Computed values

Sr$_{10}$Ni$_5$O$_{19}$ [C2/m, No. 12] by r2SCAN -> total magnetic moment per atom 0.0 μ_B/atom
Cu$_5$In$_{17}$Se$_{28}$ [P1, No. 1] by r2SCAN+rVV10 -> V/N 26 Å^3/atom
LaHf$_2$TaC$_2$N$_2$ [R$\bar{3}$m, No. 166] by r2SCAN -> ΔH$_f$ -1.3 eV/atom
Li2WO4·H2O [P21] by HSE06 -> calculated bandgap 6.8 eV
ThCr$_2$Si$_2$ [I4/mmm, No. 139] by r2SCAN -> compression modulus 116 GPa
ε-titanium monoxide by r2SCAN -> shear modulus 145 GPa, modulus of elasticity 360 GPa
K$_2$CuVTe$_4$ [Fddd, No. 70] by r2SCAN+rVV10 -> compression modulus 20 GPa
MnSn$_3$O$_8$ [Pmmm, No. 47] by r2SCAN+rVV10 (remark: the magnetic order is undecided) -> total magnetic moment per atom 0.2 μ_B/atom
MgZr [Pbcm, No. 57] by r2SCAN -> calculated bandgap 0.0 eV
Cd3TeSe2 [P3m1], (11-22) surface by r2SCAN+rVV10 -> E$_{surf}$ 0.5 J m-2
Sc6Hf3C6Sb2 [P-31m] by r2SCAN -> ρ$_{calc}$ 6.57 g/cc, E$_{hull}$ (compound itself excluded from the hull) 30 meV/atom, cohesive energy 6.43 eV/atom, DOS at the Fermi level 0.22 per eV per atom
Tl2LaHoO6 [Pc] by r2SCAN (remark: 4f moments left out) -> total magnetic moment per atom 0.0 μ_B/atom
ordered LiBaSr$_{0.5}$Ca$_{0.5}$SiN$_3$ [C2/c, No. 15] by r2SCAN -> V/N 15 Å^3/atom
La3Nb2N6 [I4/mmm] by r2SCAN -> V/N 15 Å^3/atom; vs experimental value: volume 15.17 Å³/atom (155 K, diffraction)
BaCdSiTe4 [I222] by HSE06 -> calculated bandgap 1.4 eV
V$_2$Ga$_5$ [P4/mbm, No. 127] by r2SCAN+rVV10 -> ρ$_{calc}$ 7.00 g/cc, E$_{hull}$ (compound itself excluded from the hull) -88 meV/atom, cohesive energy 3.89 eV/atom, DOS at the Fermi level 0.19 per eV per atom